alpha-MoSi2 (I4/mmm): theory against experiment

Debye temperature
- calculated, PET-OMAD-S (machine-learned potential): 693.5 K
- calculated, DFT (PBEsol): 756.5 K
- calculated, CHGNet 0.3.0 (machine-learned potential): 362.9 K
- calculated, WC: 750.5 K
- calculated, r2SCAN meta-GGA: 768.8 K
- measured: 759 K (single crystal, from elastic constants, from pulse-echo elastic constants at room temperature)

C13
- calculated, PBE0: 96.1 GPa
- calculated, optB86b-vdW: 88.5 GPa
- calculated, BEEF-vdW: 87.7 GPa
- calculated, HSE06 hybrid DFT: 96.6 GPa
- calculated, revTPSS: 98 GPa
- calculated, SCAN: 92.9 GPa
- calculated, DFT (PBEsol): 96.6 GPa
- calculated, vdW-DF-cx: 92.3 GPa
- calculated, r2SCANh: 96 GPa
- calculated, r2SCAN+rVV10: 95.3 GPa
- calculated, DFT-LDA: 100 GPa
- calculated, r2SCAN meta-GGA: 93.6 GPa
- calculated, vdW-DF3-opt2: 88.4 GPa
- calculated, LAK: 88.7 GPa
- measured: 83.8 GPa
- measured: 87.5 GPa (C11b, single crystal, 0 K values)

Thermal expansion at 300 K
- calculated, r2SCAN meta-GGA: 6.7 10⁻⁶/K
- measured: 8.12 10⁻⁶/K (C11b)
- measured: 8.25 10⁻⁶/K (293 to 1343 K)
- measured: 8.51 10⁻⁶/K (298 to 1273 K)
- measured: 8.3 10⁻⁶/K

Volume
- calculated, HSE06 hybrid DFT: 13.21 Å³/atom
- calculated, r2SCAN meta-GGA: 13.36 Å³/atom
- calculated, r2SCAN, at 300 K with vibrations: 13.47 Å³/atom
- calculated, DFT-LDA: 13.08 Å³/atom
- calculated, MACE-MPA-0 (machine-learned potential): 13.57 Å³/atom
- calculated, PBE+D2: 13.28 Å³/atom
- calculated, PET-MAD (a learned potential that was trained on r2SCAN), at its own relaxed structure and not DFT's: 13.29 Å³/atom
- calculated, revPBE+D3: 12.84 Å³/atom
- calculated, r2SCAN+D4: 13.24 Å³/atom
- calculated, PBE0: 13.22 Å³/atom
- calculated, vdW-DF3-opt2: 13.51 Å³/atom
- calculated, CHGNet 0.3.0 (machine-learned potential): 13.59 Å³/atom
- calculated, SevenNet-l3i5 (machine-learned potential): 13.61 Å³/atom
- calculated, DFT (PBEsol): 13.28 Å³/atom
- measured: 13.42 Å³/atom (diffraction)

Bulk modulus
- calculated, CHGNet 0.3.0 (machine-learned potential): 217.1 GPa
- calculated, optB88-vdW: 194 GPa
- calculated, HSE06 hybrid DFT: 230 GPa
- calculated, r2SCAN meta-GGA: 220 GPa
- calculated, DFT-LDA: 227 GPa
- calculated, rev-vdW-DF2: 206 GPa
- calculated, HSEsol: 239 GPa
- calculated, PBE0: 233 GPa
- calculated, DFT (PBE): 206 GPa
- calculated, WC: 210.6 GPa
- calculated, DFT (PBEsol): 219.9 GPa
- calculated, AM05: 226 GPa
- calculated, PET-OMAD-S (machine-learned potential): 200.9 GPa
- calculated, PET-MAD, Reuss's bound at 300 K, on a structure that the potential relaxed and DFT didn't: 181 GPa
- measured: 191.8 GPa (tetragonal, about 95% dense, 5.991 g/cc)
- measured: 210 GPa
- measured: 193.5 GPa (tetragonal, about 96% dense, 6.041 g/cc)
- measured: 188.7 GPa (tetragonal, 298 K, sample density 5.966 g/cm3, about 95% dense)

Resistivity at 300 K
- calculated, phonons alone in r2SCAN, at 300 K: 14.59 μΩ cm
- calculated, DFT (PBEsol): 14.53 μΩ cm
- calculated, r2SCAN meta-GGA: 14.59 μΩ cm
- measured: 21.5 μΩ cm (tetragonal, 295 K)
- measured: 21 μΩ cm (293 K)